Relaxed structures from a DFT study of Ir on Nb's site in Nb2O5 (C2/c)

They can include metastable forms and reference structures, such as a clean host or a free molecule. Learned potentials proposed many of the starting structures, and made any amorphous part.

A periodic cell (IrNb19O50, charge -2), relaxed in DD-RSH-CAM with forces of up to 0.18 eV/Å left:
70
Lattice="6.3972 -7.3394 0.0298 -7.8231 -2.4465 5.3619 -4.9713 -7.3394 -5.4214" pbc="T T T"
Nb -0.617 -13.534 -4.103
O -5.323 -6.749 -4.077
Nb -3.527 -11.091 -4.03
Ir -3.431 -6.094 -3.838
O -1.71 -15.035 -3.398
O -1.749 -10.104 -3.399
O 2.192 -11.958 -2.772
O -4.236 -9.539 -2.807
O -7.143 -10.049 -2.651
O -0.74 -12.488 -2.629
O -0.779 -7.579 -2.614
O -3.226 -11.901 -2.051
O 3.152 -9.439 -2.013
O -3.247 -7.011 -1.993
O -6.079 -12.786 -1.401
Nb -1.513 -11.065 -1.437
O 0.325 -10.397 -1.379
Nb -7.835 -8.526 -1.417
O -6.032 -7.932 -1.379
Nb -1.461 -6.087 -1.378
Nb 2.109 -10.962 -1.319
Nb -4.235 -8.561 -1.347
Nb 2.155 -6.078 -1.309
O 0.355 -5.493 -1.35
Nb -4.334 -13.596 -1.227
O -2.383 -14.347 -0.689
O -8.831 -11.919 -0.728
O -2.452 -9.461 -0.695
O 3.958 -7.011 -0.665
O -2.441 -4.571 -0.706
O -4.897 -14.902 -0.159
O -4.932 -10.026 -0.1
O 1.48 -7.605 -0.104
O -4.933 -5.135 -0.11
O 1.468 -2.705 -0.059
O -7.861 -14.429 0.043
O -7.832 -9.523 0.041
O -1.475 -11.972 0.093
O -1.463 -7.073 0.083
O -1.479 -2.185 0.077
O -10.284 -10.153 0.575
O -3.953 -2.769 0.648
O -3.963 -12.546 0.673
O -3.951 -7.642 0.674
O 2.413 -5.218 0.661
O -6.769 -11.621 1.293
Nb -8.639 -11.002 1.265
O -0.357 -9.183 1.342
Nb -2.163 -8.609 1.304
O -6.739 -6.736 1.332
Nb -8.542 -6.13 1.278
O -0.378 -4.301 1.32
Nb -2.176 -3.691 1.304
Nb -4.999 -11.051 1.354
Nb 1.449 -8.545 1.403
Nb -4.95 -6.121 1.364
O -9.479 -7.638 1.946
O -3.151 -10.1 2.005
O -3.157 -5.214 1.997
O -5.636 -9.534 2.589
O 0.778 -7.104 2.586
O -5.617 -4.65 2.625
O -2.183 -7.587 2.758
O -8.577 -5.131 2.757
O -4.669 -7.026 3.353
O -4.658 -2.133 3.358
Nb -2.883 -10.991 3.996
O -1.084 -10.373 4.026
Nb -2.87 -6.077 4.009
Nb -5.686 -3.614 4.1

A periodic cell (IrNb19O50, charge +3, net moment 3 μB), relaxed in HSE06 with forces of up to 0.32 eV/Å left:
70
Lattice="6.3972 -7.3394 0.0298 -7.8231 -2.4465 5.3619 -4.9713 -7.3394 -5.4214" pbc="T T T"
Nb -0.829 -13.441 -4.084
Nb -3.518 -10.974 -4.054
O -5.221 -6.734 -3.95
Ir -3.479 -6.134 -3.905
O -1.723 -15.003 -3.367
O -1.726 -10.115 -3.389
O 2.151 -11.967 -2.929
O -4.229 -9.495 -2.861
O -0.718 -12.481 -2.603
O -7.152 -10.05 -2.609
O -0.745 -7.595 -2.584
O -3.264 -6.965 -2.078
O -3.227 -11.879 -2.048
O 3.146 -9.521 -2.021
O -6.027 -12.814 -1.36
Nb -1.417 -10.941 -1.372
O 0.41 -10.363 -1.37
Nb -7.866 -8.546 -1.409
Nb -4.274 -8.532 -1.354
Nb -1.392 -6.085 -1.354
Nb 2.18 -6.099 -1.366
Nb -4.209 -13.319 -1.343
O -6.064 -7.933 -1.343
O 0.375 -5.441 -1.347
Nb 2.198 -10.842 -1.068
O -2.509 -14.369 -0.699
O -8.869 -11.899 -0.718
O -2.441 -9.457 -0.728
O 3.963 -7.028 -0.68
O -2.45 -4.564 -0.693
O -4.933 -10.091 -0.185
O -4.94 -5.219 -0.213
O -5.01 -15.024 -0.052
O 1.466 -7.581 -0.093
O 1.466 -2.658 -0.113
O -7.811 -14.443 0.064
O -1.48 -11.981 0.084
O -7.99 -9.538 0.095
O -1.464 -7.088 0.107
O -1.466 -2.203 0.112
O -3.98 -12.62 0.637
O -3.951 -7.702 0.628
O -10.43 -10.022 0.685
O 2.484 -5.216 0.718
O -3.982 -2.782 0.655
O -6.721 -11.704 1.34
Nb -8.454 -11.073 1.322
Nb -4.908 -11.029 1.324
O -0.366 -9.249 1.323
Nb -2.159 -8.597 1.321
O -6.75 -6.808 1.296
Nb -4.936 -6.168 1.296
Nb -8.507 -6.138 1.261
Nb 1.363 -8.484 1.431
O -0.315 -4.357 1.381
Nb -2.088 -3.731 1.352
O -3.176 -10.144 1.984
O -9.617 -7.686 1.954
O -3.165 -5.222 1.975
O -5.663 -9.542 2.529
O -5.68 -4.637 2.475
O 0.716 -7.074 2.619
O -8.575 -5.163 2.744
O -2.177 -7.599 2.787
O -4.681 -2.121 3.343
O -4.659 -7.015 3.351
Nb -5.652 -3.677 3.947
Nb -2.827 -10.988 4.024
Nb -2.87 -6.092 4.022
O -1.06 -10.354 4.053

A periodic cell (IrNb19O50, charge +2, net moment 4 μB), relaxed in HSE06:
70
Lattice="6.3972 -7.3394 0.0298 -7.8231 -2.4465 5.3619 -4.9713 -7.3394 -5.4214" pbc="T T T"
O -5.191 -6.746 -4.197
Nb -0.879 -13.405 -4.078
Nb -3.578 -10.962 -4.027
Ir -3.433 -6.142 -3.853
O -1.717 -14.999 -3.394
O -1.724 -10.116 -3.37
O 2.19 -11.995 -2.83
O -4.236 -9.49 -2.839
O -0.731 -12.502 -2.57
O -7.158 -10.048 -2.617
O -0.74 -7.594 -2.572
O -3.244 -11.882 -2.053
O -3.259 -6.978 -2.052
O 3.161 -9.462 -2.005
Nb -4.209 -13.368 -1.397
O -6.036 -12.838 -1.352
Nb -1.416 -10.934 -1.365
Nb -7.864 -8.566 -1.408
O -6.055 -7.898 -1.401
Nb 2.18 -6.104 -1.371
Nb 2.184 -10.971 -1.324
O 0.379 -10.347 -1.341
Nb -4.282 -8.537 -1.313
Nb -1.378 -6.08 -1.341
O 0.379 -5.428 -1.327
O -2.544 -14.394 -0.679
O -8.854 -11.897 -0.694
O -2.445 -9.451 -0.705
O 3.945 -7.006 -0.686
O -2.44 -4.564 -0.705
O -4.951 -10.077 -0.175
O -4.933 -5.168 -0.152
O -4.932 -15.062 -0.098
O 1.463 -7.591 -0.113
O 1.46 -2.665 -0.099
O -7.807 -14.449 0.081
O -1.487 -11.989 0.087
O -7.9 -9.537 0.085
O -1.462 -7.086 0.122
O -1.452 -2.175 0.113
O -3.958 -7.683 0.638
O -3.949 -2.786 0.637
O -3.979 -12.601 0.651
O -10.412 -10.052 0.713
O 2.462 -5.206 0.736
Nb -8.492 -11.068 1.328
Nb -4.911 -11.052 1.326
O -0.354 -9.242 1.333
Nb -2.144 -8.594 1.331
O -6.754 -6.79 1.3
Nb -8.524 -6.132 1.271
Nb -4.946 -6.148 1.324
Nb -2.173 -3.706 1.32
O -6.737 -11.694 1.356
Nb 1.43 -8.592 1.352
O -0.361 -4.325 1.354
O -3.18 -10.13 1.973
O -9.559 -7.713 1.974
O -3.168 -5.223 2.003
O -5.672 -9.518 2.516
O -5.672 -4.632 2.539
O 0.751 -7.081 2.585
O -2.181 -7.602 2.801
O -8.579 -5.165 2.756
O -4.658 -7.007 3.368
O -4.666 -2.117 3.353
Nb -2.865 -10.979 4.026
O -1.072 -10.344 4.016
Nb -2.875 -6.083 4.035
Nb -5.68 -3.642 4.001

A periodic cell (IrNb19O50, charge +2, net moment 2 μB), relaxed in HSE06 with forces of up to 0.25 eV/Å left:
70
Lattice="6.3972 -7.3394 0.0298 -7.8231 -2.4465 5.3619 -4.9713 -7.3394 -5.4214" pbc="T T T"
Nb -0.84 -13.425 -4.068
O -5.184 -6.769 -4.073
Nb -3.567 -10.982 -4.034
Ir -3.491 -6.129 -3.89
O -1.719 -15.003 -3.391
O -1.719 -10.116 -3.371
O 2.166 -11.991 -2.843
O -4.23 -9.508 -2.841
O -0.724 -12.502 -2.567
O -7.159 -10.052 -2.616
O -0.75 -7.588 -2.582
O -3.236 -11.885 -2.052
O -3.271 -6.967 -2.1
O 3.154 -9.464 -2.007
Nb -4.197 -13.372 -1.387
Nb -1.417 -10.935 -1.364
Nb -7.865 -8.566 -1.407
O -6.055 -7.906 -1.391
Nb -1.387 -6.071 -1.364
Nb 2.185 -6.1 -1.362
O -6.027 -12.841 -1.347
Nb 2.183 -10.97 -1.321
O 0.379 -10.346 -1.34
Nb -4.283 -8.541 -1.328
O 0.377 -5.43 -1.331
O -2.527 -14.386 -0.681
O -8.854 -11.901 -0.692
O -2.444 -9.449 -0.712
O 3.952 -7.009 -0.68
O -2.446 -4.562 -0.712
O -4.95 -10.071 -0.178
O -4.935 -5.168 -0.155
O -4.914 -15.036 -0.084
O 1.462 -7.589 -0.112
O 1.463 -2.675 -0.1
O -7.784 -14.458 0.083
O -1.486 -11.988 0.093
O -7.899 -9.536 0.085
O -1.47 -7.08 0.099
O -1.453 -2.18 0.113
O -3.959 -7.68 0.625
O -3.952 -2.787 0.634
O -3.972 -12.582 0.652
O -10.435 -10.038 0.717
O 2.488 -5.214 0.74
Nb -8.499 -11.064 1.323
Nb -4.915 -11.044 1.325
O -0.356 -9.234 1.332
Nb -2.147 -8.59 1.323
O -6.756 -6.788 1.302
Nb -4.945 -6.151 1.322
Nb -8.531 -6.135 1.271
O -0.359 -4.33 1.35
Nb -2.172 -3.708 1.321
O -6.74 -11.683 1.353
Nb 1.429 -8.587 1.355
O -3.177 -10.124 1.976
O -9.591 -7.711 1.953
O -3.168 -5.225 2.003
O -5.666 -9.515 2.524
O -5.674 -4.637 2.54
O 0.756 -7.081 2.59
O -2.177 -7.597 2.793
O -8.583 -5.168 2.757
O -4.651 -7.008 3.369
O -4.673 -2.12 3.36
Nb -2.864 -10.981 4.027
O -1.073 -10.343 4.032
Nb -2.866 -6.087 4.038
Nb -5.682 -3.649 4

A periodic cell (IrNb19O50, charge +1, net moment 3 μB), relaxed in HSE06 with forces of up to 0.37 eV/Å left:
70
Lattice="6.3972 -7.3394 0.0298 -7.8231 -2.4465 5.3619 -4.9713 -7.3394 -5.4214" pbc="T T T"
Nb -0.667 -13.511 -4.069
Nb -3.52 -11.047 -4.084
O -5.273 -6.767 -4.039
Ir -3.475 -6.107 -3.895
O -1.721 -15.013 -3.395
O -1.737 -10.11 -3.391
O 2.185 -11.979 -2.826
O -4.241 -9.532 -2.836
O -0.746 -12.477 -2.605
O -7.152 -10.054 -2.62
O -0.75 -7.589 -2.587
O -3.254 -6.979 -2.079
O -3.252 -11.898 -2.05
O 3.158 -9.463 -2.001
Nb -4.211 -13.383 -1.37
O -6.034 -12.824 -1.354
Nb -1.42 -10.967 -1.391
O 0.37 -10.344 -1.352
Nb -4.251 -8.552 -1.366
Nb -7.852 -8.545 -1.405
O -6.054 -7.921 -1.369
Nb -1.397 -6.082 -1.352
Nb 2.171 -10.967 -1.311
Nb 2.183 -6.078 -1.324
O 0.374 -5.436 -1.343
O -2.495 -14.364 -0.688
O -8.854 -11.888 -0.707
O -2.447 -9.457 -0.719
O 3.963 -7.004 -0.655
O -2.437 -4.568 -0.709
O -4.942 -10.067 -0.154
O -4.938 -5.164 -0.151
O -4.987 -15.011 -0.05
O 1.46 -7.59 -0.105
O 1.459 -2.672 -0.112
O -7.844 -14.427 0.075
O -1.48 -11.98 0.089
O -7.902 -9.527 0.085
O -1.46 -7.087 0.106
O -1.451 -2.184 0.106
O -3.952 -7.673 0.649
O -3.953 -2.788 0.627
O -3.976 -12.592 0.659
O -10.42 -10.051 0.68
O 2.455 -5.21 0.69
O -6.758 -11.67 1.337
Nb -8.531 -11.051 1.307
Nb -4.943 -11.04 1.337
O -0.35 -9.224 1.342
Nb -2.149 -8.605 1.331
O -6.757 -6.782 1.307
Nb -4.938 -6.156 1.323
Nb -8.532 -6.134 1.267
O -0.354 -4.338 1.337
Nb -2.147 -3.707 1.321
Nb 1.45 -8.585 1.365
O -9.572 -7.705 1.947
O -3.166 -10.131 1.986
O -3.162 -5.223 1.997
O -5.665 -4.629 2.547
O -5.642 -9.53 2.566
O 0.742 -7.095 2.612
O -2.178 -7.598 2.792
O -8.577 -5.165 2.759
O -4.655 -7.003 3.36
O -4.665 -2.118 3.355
Nb -2.863 -10.982 4.02
O -1.079 -10.336 4.021
Nb -2.872 -6.076 4.029
Nb -5.681 -3.635 4.006

A periodic cell (IrNb19O50, charge +4), relaxed in DD-RSH-CAM with forces of up to 0.18 eV/Å left:
70
Lattice="6.3972 -7.3394 0.0298 -7.8231 -2.4465 5.3619 -4.9713 -7.3394 -5.4214" pbc="T T T"
Nb -0.937 -13.398 -4.093
O -5.209 -6.836 -4.086
Nb -3.528 -10.906 -4.025
Ir -3.522 -6.074 -3.782
O -1.702 -10.109 -3.371
O -1.739 -14.987 -3.342
O 2.048 -12.07 -2.838
O -4.209 -9.476 -2.842
O -0.731 -12.488 -2.605
O -7.17 -10.049 -2.617
O -0.745 -7.596 -2.601
O -3.222 -11.846 -2.073
O -3.276 -6.985 -2.064
O 3.139 -9.532 -2.025
Nb -4.175 -13.26 -1.372
Nb -1.381 -10.933 -1.369
Nb -7.886 -8.572 -1.419
O -6.064 -7.975 -1.364
Nb -1.38 -6.104 -1.353
Nb 2.188 -6.128 -1.381
O -6.018 -12.877 -1.345
O 0.425 -10.38 -1.324
Nb -4.29 -8.575 -1.292
O 0.378 -5.486 -1.342
Nb 2.229 -10.818 -1.009
O -2.567 -14.399 -0.682
O -8.854 -11.942 -0.716
O -2.43 -9.482 -0.707
O 3.955 -7.054 -0.68
O -2.456 -4.575 -0.684
O -4.922 -10.118 -0.171
O -4.914 -5.216 -0.193
O 1.482 -7.57 -0.069
O 1.487 -2.617 -0.087
O -4.982 -15.048 0.003
O -7.775 -14.516 0.058
O -1.511 -12.01 0.056
O -8.021 -9.56 0.076
O -1.481 -7.111 0.093
O -1.481 -2.236 0.088
O -4.013 -12.657 0.619
O -3.959 -7.71 0.619
O -10.43 -10.02 0.698
O 2.462 -5.186 0.721
O -3.985 -2.763 0.672
Nb -8.498 -6.14 1.24
Nb -8.424 -11.087 1.326
Nb -4.882 -11.048 1.349
O -0.367 -9.221 1.343
Nb -2.152 -8.604 1.314
O -6.747 -6.777 1.288
Nb -4.915 -6.166 1.298
O -6.703 -11.703 1.359
O -0.307 -4.321 1.405
Nb -2.081 -3.736 1.358
Nb 1.355 -8.454 1.454
O -3.18 -10.155 1.986
O -9.641 -7.711 1.999
O -3.154 -5.227 1.988
O -5.659 -9.559 2.524
O -5.663 -4.655 2.48
O 0.725 -7.058 2.63
O -8.602 -5.171 2.711
O -2.192 -7.607 2.771
O -4.686 -2.129 3.346
O -4.652 -7.04 3.358
Nb -5.635 -3.704 3.937
Nb -2.822 -11.003 4.026
Nb -2.864 -6.137 4.023
O -7.448 -3.06 4.017

A periodic cell (IrNb19O50, charge +3, net moment 1 μB), relaxed in DD-RSH-CAM with forces of up to 0.12 eV/Å left:
70
Lattice="6.3972 -7.3394 0.0298 -7.8231 -2.4465 5.3619 -4.9713 -7.3394 -5.4214" pbc="T T T"
Nb -0.83 -13.446 -4.094
Nb -3.493 -10.972 -4.058
O -5.241 -6.745 -3.986
Ir -3.535 -6.083 -3.855
O -1.727 -14.984 -3.356
O -1.712 -10.109 -3.386
O 2.116 -12.045 -2.771
O -4.21 -9.507 -2.847
O -0.739 -12.471 -2.635
O -7.168 -10.042 -2.632
O -0.757 -7.593 -2.617
O -3.225 -11.875 -2.065
O -3.276 -6.988 -2.074
O 3.143 -9.492 -2.007
O -6.017 -12.854 -1.359
Nb -1.402 -10.947 -1.372
Nb -7.871 -8.561 -1.414
Nb -4.263 -8.55 -1.357
Nb -1.401 -6.086 -1.384
Nb 2.187 -6.103 -1.361
O 0.371 -5.483 -1.352
Nb -4.186 -13.296 -1.348
O 0.411 -10.368 -1.343
O -6.071 -7.984 -1.344
Nb 2.212 -10.804 -1.045
O -2.522 -14.382 -0.695
O -8.855 -11.915 -0.724
O -2.44 -9.473 -0.723
O 3.968 -7.035 -0.677
O -2.455 -4.558 -0.693
O -4.917 -10.09 -0.162
O -4.915 -5.189 -0.18
O 1.481 -7.567 -0.071
O 1.495 -2.635 -0.092
O -5.044 -15.007 -0.016
O -7.826 -14.452 0.048
O -1.5 -11.999 0.057
O -8.02 -9.559 0.078
O -1.487 -7.094 0.066
O -1.473 -2.212 0.089
O -3.989 -12.62 0.622
O -3.956 -7.694 0.621
O -10.436 -10.023 0.663
O 2.479 -5.203 0.7
O -3.982 -2.756 0.66
Nb -8.432 -11.085 1.314
Nb -4.882 -11.016 1.338
O -0.37 -9.2 1.324
Nb -2.163 -8.58 1.299
O -6.754 -6.765 1.287
Nb -8.526 -6.155 1.258
Nb -4.928 -6.166 1.291
Nb -2.081 -3.729 1.344
O -6.702 -11.69 1.356
Nb 1.361 -8.463 1.445
O -0.305 -4.315 1.379
O -3.168 -10.133 1.984
O -9.62 -7.69 1.964
O -3.153 -5.214 1.979
O -5.644 -9.545 2.544
O -5.66 -4.652 2.486
O 0.732 -7.072 2.638
O -8.601 -5.158 2.718
O -2.191 -7.59 2.76
O -4.658 -7.024 3.346
O -4.683 -2.129 3.334
Nb -5.633 -3.691 3.939
Nb -2.821 -10.992 4.017
Nb -2.865 -6.109 4.007
O -7.445 -3.058 4.011

A periodic cell (IrNb19O50, charge +3, net moment 3 μB), relaxed in DD-RSH-CAM with forces of up to 0.31 eV/Å left:
70
Lattice="6.3972 -7.3394 0.0298 -7.8231 -2.4465 5.3619 -4.9713 -7.3394 -5.4214" pbc="T T T"
Nb -0.859 -13.434 -4.097
Nb -3.501 -10.964 -4.051
O -5.249 -6.736 -3.941
Ir -3.498 -6.081 -3.856
O -1.731 -14.983 -3.355
O -1.715 -10.108 -3.385
O 2.115 -11.929 -2.889
O -4.21 -9.499 -2.845
O -0.736 -12.473 -2.631
O -7.171 -10.04 -2.634
O -0.757 -7.593 -2.614
O -3.227 -11.879 -2.064
O -3.275 -6.975 -2.069
O 3.147 -9.529 -2.022
O -6.021 -12.854 -1.363
Nb -1.409 -10.945 -1.372
Nb -7.87 -8.559 -1.415
Nb -4.264 -8.543 -1.352
Nb -1.398 -6.084 -1.373
Nb 2.184 -6.111 -1.364
Nb -4.193 -13.301 -1.345
O 0.405 -10.386 -1.34
O -6.071 -7.981 -1.34
O 0.376 -5.486 -1.347
Nb 2.207 -10.83 -1.048
O -2.522 -14.384 -0.693
O -8.858 -11.917 -0.725
O -2.442 -9.47 -0.723
O 3.967 -7.042 -0.674
O -2.447 -4.561 -0.681
O -4.914 -10.088 -0.164
O -4.923 -5.205 -0.188
O 1.481 -7.572 -0.07
O 1.491 -2.637 -0.09
O -5.041 -14.988 0.005
O -7.839 -14.456 0.044
O -1.495 -11.997 0.058
O -8.012 -9.558 0.074
O -1.484 -7.094 0.075
O -1.477 -2.212 0.092
O -3.975 -12.613 0.616
O -3.953 -7.697 0.623
O -10.413 -10.026 0.655
O 2.467 -5.204 0.702
O -3.988 -2.77 0.655
O -6.703 -11.676 1.344
Nb -8.432 -11.081 1.313
Nb -4.882 -11.023 1.333
O -0.371 -9.206 1.325
Nb -2.164 -8.585 1.305
O -6.748 -6.772 1.288
Nb -4.928 -6.169 1.293
Nb -8.516 -6.15 1.257
Nb -2.086 -3.729 1.345
Nb 1.359 -8.472 1.445
O -0.309 -4.312 1.382
O -3.168 -10.136 1.988
O -9.593 -7.68 1.981
O -3.156 -5.217 1.978
O -5.641 -9.556 2.544
O -5.663 -4.653 2.481
O 0.731 -7.079 2.639
O -8.59 -5.156 2.719
O -2.19 -7.594 2.763
O -4.661 -7.03 3.348
O -4.686 -2.135 3.335
Nb -5.637 -3.695 3.939
Nb -2.824 -11 4.016
Nb -2.869 -6.111 4.008
O -7.449 -3.061 4.02

A periodic cell (IrNb19O50, charge +2, net moment 2 μB), relaxed in DD-RSH-CAM with forces of up to 0.24 eV/Å left:
70
Lattice="6.3972 -7.3394 0.0298 -7.8231 -2.4465 5.3619 -4.9713 -7.3394 -5.4214" pbc="T T T"
Nb -0.772 -13.463 -4.078
Nb -3.52 -11.015 -4.064
O -5.255 -6.705 -3.971
Ir -3.531 -6.058 -3.828
O -1.724 -14.991 -3.369
O -1.716 -10.104 -3.383
O 2.166 -11.938 -2.775
O -4.211 -9.515 -2.829
O -0.751 -12.467 -2.627
O -7.183 -10.047 -2.636
O -0.76 -7.593 -2.621
O -3.24 -11.887 -2.079
O -3.286 -6.975 -2.058
O 3.178 -9.46 -1.996
Nb -4.189 -13.35 -1.386
O -6.024 -12.866 -1.361
Nb -1.412 -10.94 -1.383
Nb -7.877 -8.568 -1.411
Nb -4.265 -8.556 -1.35
Nb -1.399 -6.085 -1.374
Nb 2.186 -10.937 -1.272
O 0.368 -10.354 -1.322
O -6.08 -7.988 -1.346
Nb 2.19 -6.097 -1.344
O 0.378 -5.481 -1.35
O -2.52 -14.391 -0.69
O -8.851 -11.908 -0.709
O -2.448 -9.465 -0.718
O 3.97 -7.019 -0.659
O -2.429 -4.57 -0.697
O -4.919 -10.076 -0.143
O 1.483 -7.58 -0.083
O -4.916 -5.165 -0.141
O 1.494 -2.63 -0.077
O -5.042 -14.957 0.025
O -7.85 -14.442 0.052
O -1.501 -11.998 0.057
O -8.01 -9.559 0.081
O -1.476 -7.097 0.072
O -1.457 -2.189 0.101
O -3.972 -12.598 0.633
O -3.949 -7.684 0.63
O -3.949 -2.772 0.639
O -10.45 -10.01 0.668
O 2.464 -5.202 0.698
Nb -8.439 -11.093 1.316
Nb -4.876 -11.031 1.345
O -0.351 -9.195 1.33
Nb -2.144 -8.584 1.309
O -6.758 -6.768 1.285
Nb -4.931 -6.17 1.304
Nb -8.523 -6.131 1.251
O -0.337 -4.29 1.346
Nb -2.148 -3.709 1.318
O -6.701 -11.682 1.366
Nb 1.436 -8.573 1.371
O -3.152 -10.123 1.98
O -9.615 -7.694 1.969
O -3.164 -5.219 1.994
O -5.676 -4.654 2.498
O -5.627 -9.54 2.562
O 0.759 -7.103 2.636
O -8.589 -5.165 2.725
O -2.188 -7.592 2.768
O -4.659 -7.016 3.35
O -4.684 -2.145 3.348
Nb -2.854 -10.993 4.023
O -1.063 -10.394 4.019
Nb -2.867 -6.098 4.011
Nb -5.666 -3.693 3.951
